| Crystal | Symmetry | System | experiment | Functional | Remark | Result |
|---|---|---|---|---|---|---|
| RbLuOS | R3m | (11-20) surface, 5.5 Å film | - | DFT (r2SCAN) | doubtful: it includes the strain energy of another functional's geometry | surface energy 0.6 J/m2 |
| Bi2In2Ni3 (110) | C2/m | 11.9 Å thick film | - | DFT-PBE | - | work function 4.1 eV |
| 2H-tungsten(IV) telluride | - | two-dimensional (2D) nanosheet, thickness of 4 layers | - | LDA (VWN) | - | mean electron effective mass 0.44 m_e |
| ZnMgSr4B4O12 | C2/m | - | - | DFT-PBE | - | bulk modulus 95 GPa |
| γ-caesium lead bromide | - | - | volume = 39.83 Å³/atom (diffraction) | DFT-PBE | - | volume 40 Å³/atom |
| AlTa6SiC4 | P-6m2 | O at the C position (O_C) (site 1 of 2), on 1 of 16 sublattice sites | - | SevenNet-0 (machine-learned potential) | - | substitution energy -1.4 eV |
| NbPS | Immm | neutral S-on-P antisite defect (S_P), cell size N_atoms = 30 | - | DFT-PBEsol | doubtful | density of states within about 0.4 eV of the Fermi level 0.537 states/eV per atom |
| WTa (100) | C2/m | 11.2 Å thick film | - | DFT-PBEsol | - | mean distance to the nearest neighbour 2.689 Å; distance between the film's outermost nuclei 9.513 Å; shortest distance between two atoms 2.602 Å |
| Ca2NH (dicalcium nitride hydride) | P-3m1 | (11-20) facet, 3.5 Å thick film | - | PBEsol+D3 | doubtful: it includes the strain energy of another functional's geometry | surface energy 0.8 J/m2 |
| Zr3GeO8 | I-42m | In at the Zr position (In_Zr) (8-fold site), on 1 of 6 sublattice sites | - | DFT-PBE | doubtful: the moment doesn't fit the electron count, so bands are partly filled on this k-mesh | net spin moment of the cell 0.780 μB; largest spin moment on one atom 0.066 μB |
| MgCd2ZnS4 | P3m1 | Fe substituting for Zn, 1 in 4 | - | DFT-PBEsol | - | computed widest gap near the Fermi level 0.862 eV; computed gap between filled and empty levels 0.000 eV |
| PtTiSi (110) | F-43m | 4.2 Å thick film | - | DFT-PBE | - | work function 4.1 eV |